Calculated properties

C10H5ClO3 (P-1), at 6 GPa / rVV10 (remark: doubtful) / reciprocal of the direction-averaged inverse hole effective mass 6.234 mₑ
orthorhombic NiRh5 (#65), on the lattice of Rh5Pt / r2SCAN+rVV10 / magnetization M 0.55 μB/atom
rhombohedral C5Si4Ti (#160), +2% uniaxial strain along [1-100] / DFT (r2SCAN) / reciprocal of the direction-averaged inverse hole effective mass 0.805 mₑ / energy relative to the unstrained structure 5.434 meV/atom / longitudinal stress in uniaxial tension (+) or compression (−) 8.057 GPa
trigonal ordered Ta0.5Nb0.5N (#164) / DFT (r2SCAN) / a 2.917 angstrom / cell parameter along the c axis 17.62 angstrom / density ρ 11.58 g/cm³ / mean nearest-neighbour distance 2.225 angstrom
orthorhombic As2FeV (#26), spins up-down-up-down / DFT (PBEsol) / mean nearest-neighbour distance 2.370 angstrom
tetragonal Cr3FeS4 (#121) / DFT (PBEsol) (remark: doubtful) / electronic density of states near the Fermi level (within about 0.2 eV) 0.698 states/eV per atom / spin polarization near E_F 82.45 % / maximum site-projected spin moment 2.997 μB
tetragonal AlAu5Mn (#123) / DFT (PBEsol) / bulk modulus K 140 GPa
monoclinic Fe2Ni7Pt3 (#12) / r2SCAN+rVV10 / ΔE_f -0.18 eV per atom
rhombohedral ordered Cd0.8Zn0.2S (#160), +1.6% biaxial strain in the (0001) plane / DFT (r2SCAN) / a 4.147 angstrom / cell parameter along the c axis 49.73 angstrom / density ρ 4.543 g/cm³ / mean nearest-neighbour distance 2.493 angstrom / distance from cadmium to the closest atom in its first coordination shell 2.541 angstrom / maximum distance from Cd to its first-shell neighbors 2.552 angstrom
rhombohedral tellurium (#148), at 1.5 GPa / r2SCAN+rVV10 / reciprocal of the direction-averaged inverse hole effective mass 0.138 mₑ; vs observed: Te (P3121) at ambient pressure: hole mass = 0.19 m_e
monoclinic FePd3Pt3 (#8) / EAM (force field) / V/N 14.2 Å³ per atom
CaFeCl5 (C2/c) / DFT (PBEsol) (remark: not the ground state; doubtful: the gap is so narrow that the bands may be inverted) / reciprocal of the direction-averaged inverse hole effective mass 1.103 mₑ
MoIr3Si5 (P3m1) / PET-OMat-S (machine-learned potential) (remark: without LO-TO splitting) / highest Γ-point phonon frequency 349 cm-1
Ru2Co3Si10 (R-3m), at 2.5 GPa / DFT (PBEsol) / V/N 13.2 Å³ per atom
orthorhombic Al4Co2Pt (#44) / EAM (force field) (remark: doubtful: it relaxed to a cell whose proportions differ from the given one's by over 8%) / V/N 14.4 Å³ per atom
rhombohedral C6H18Cr2N12 (#148), -1.6% uniaxial strain along [1-100] / hybrid DFT (HSE06) (remark: doubtful) / reciprocal of the direction-averaged inverse hole effective mass 5.900 mₑ
Ta3W2Ru3 (Imm2) / DFT (r2SCAN) / computed band-gap energy 0.00 eV
stibnite (diantimony trisulfide) / PET-OMat-S+D3(BJ) (machine-learned potential) / V/N 23.4 Å³ per atom; vs observed: volume = 24.36 Å³/atom (diffraction)
trigonal C6Ge2Si5Sn3 (#156), +1.6% biaxial strain in the (0001) plane / DFT (r2SCAN) / electronic density of states near the Fermi level (within about 0.4 eV) 0.100 states/eV per atom
monoclinic C18H14N2S4 (#14), -0.5% biaxial strain in the (100) plane / r2SCAN+D3(BJ) / V/N 10.9 Å³ per atom; vs observed: unstrained C18H14N2S4 (P21/c): volume = 11.28 Å³/atom (295 K, diffraction)
triclinic Ag4In4S3Se5 (#1), +1% biaxial strain in the (001) plane / DFT (r2SCAN) / V/N 26.9 Å³ per atom
hexagonal B2CeCo3 (#191), +3% biaxial strain in the (0001) plane / GAM / V/N 11.1 Å³ per atom; vs observed: unstrained B2CeCo3 (P6/mmm): volume = 11.23 Å³/atom (diffraction)
triclinic Al8Fe9In4 (#1), +1.5% biaxial strain in the (100) plane / hybrid DFT (HSE06) / magnetization M 0.98 μB/atom
rhombohedral ordered Cd0.375Zn0.625Te (#160) / DFT (r2SCAN) / reciprocal of the direction-averaged inverse hole effective mass 0.313 mₑ
CoIr3 (Pm-3m), +1.2% biaxial strain in the (001) plane / PET-OMAD-S (machine-learned potential) / V/N 13.3 Å³ per atom
Sr2MgNbO6 (C2/m), +1.5% biaxial strain in the (001) plane / DFT (r2SCAN) / a 9.940 angstrom / b-axis lattice constant 5.735 angstrom / cell parameter along the c axis 5.652 angstrom / density ρ 4.948 g/cm³ / mean nearest-neighbour distance 2.124 angstrom / distance from niobium to the closest atom in its first coordination shell 1.981 angstrom
trigonal IrO6RhSr (#163) / MACE-MPA-0 (machine-learned potential) / G_H 30.26 GPa / polycrystalline Young's modulus (Hill) 80.55 GPa / largest normal-mode wavenumber at the simulation cell's Brillouin-zone center 599.6 cm-1 / energy relative to the P312 ordering 1.266 meV/atom / VRH Poisson's ratio 0.331 / longitudinal wave velocity of the polycrystalline aggregate 4.438 km s⁻¹
CuNiPt6 (I4/mmm) / MACE-MPA-0 (machine-learned potential) / ΔE_f -0.06 eV per atom
Bi2O2Se (I4/mmm), +0.75% shear strain between [001] and [100] / hybrid DFT (HSE06) / m_e* 0.19 mₑ; vs observed: unstrained Bi2O2Se (I4/mmm): electron mass = 0.37 m_e (along c)
trigonal Nb3S2Te4 (#156), at 4.5 GPa / MS2 / electronic density of states near the Fermi level (within about 0.2 eV) 0.992 states/eV per atom
orthorhombic Ga2GeTe (#31) / MACE-MPA-0 (machine-learned potential) / G_H 17.65 GPa / polycrystalline Young's modulus (Hill) 46.17 GPa / largest normal-mode wavenumber at the simulation cell's Brillouin-zone center 230.3 cm-1 / energy relative to the I-42d ordering 32.01 meV/atom / VRH Poisson's ratio 0.308 / longitudinal wave velocity of the polycrystalline aggregate 3.511 km s⁻¹
monoclinic Cd8S3SeTe4 (#6), at 1 GPa / hybrid DFT (HSE06) / computed band-gap energy 0.89 eV